Ca4BiTe2Br [Cccm] by PBEsol → theoretical band gap 0.28 eV
AlIn7As2Sb6 [Pm] by HSE06 → theoretical band gap 0.22 eV
CrIr [P4/mmm] by PBEsol → theoretical band gap 0.00 eV
CoPd4RuSi3 [Amm2] by HSE06 → theoretical band gap 0.00 eV
AlCuTi2 [Pmmm], under biaxial strain of -1.5% in the (001) plane by optB88-vdW → theoretical band gap 0.00 eV
Ni2Pt3 [P-1], spin-paired calculation by HSE12 → theoretical band gap 0.00 eV
Ni2CoPtSi8 [R-3m], at a pressure of 6 GPa by HSE03 → theoretical band gap 0.00 eV
Sn2Pd2Nd [I4/mmm], -1% axial strain in the [100] direction by HSE06 → theoretical band gap 0.00 eV
PbZnSSe [P63mc] by SCAN → theoretical band gap 1.29 eV
Pt2Sc3Mg [P4/mmm] by MS-PBEl → theoretical band gap 0.00 eV
HfNb3Co8Cu4 [Pm-3m] by r2SCAN → theoretical band gap 0.00 eV
Ga8P4As3Sb [P3m1], lattice parameters set to In8P4As3Sb values by LDA → theoretical band gap 0.00 eV
WMnC2 [P6_3/mmc] by HSE06 → theoretical band gap 0.00 eV
phi-AgIn2 [I4/mcm] by HSE12s → theoretical band gap 0.00 eV [observed: band gap = 0 eV (C16, a metal, no gap)]
TaVSiC3 [P3m1], -1% axial strain in the [1-100] direction by PBEsol → theoretical band gap 0.00 eV
tantalum phosphide [P6_3/mmc] by r2SCAN → theoretical band gap 0.00 eV [observed: TaP (I41md): band gap = 0 eV (metallic, no gap)]
NiPt2Mo3Si3 [P3m1] by BEEF-vdW → theoretical band gap 0.00 eV
chlorothiazide form I (C7H6ClN3O4S2), under biaxial strain of +1.5% in the (001) plane by LDA → theoretical band gap 3.39 eV
TaLuN2O [P4mm], at a pressure of 10 GPa by PBEsol → theoretical band gap 0.80 eV
Bi2TeO6 [Cmce] by LDA → theoretical band gap 1.25 eV
V2ZrSeS5 [Cm] by HSE06 → theoretical band gap 0.00 eV
MoP2 [Cmc21], +1.6% biaxial strain in the (001) plane by HSE06 → theoretical band gap 0.00 eV [observed: unstrained MoP2 (orthorhombic Cmc21): band gap = 0 eV (metallic, no gap)]
Ni6AlSe2 [I4mm] by r2SCAN → theoretical band gap 0.00 eV
Ti5WCo4 [P4/mmm] by vdW-DF3-opt1 → theoretical band gap 0.00 eV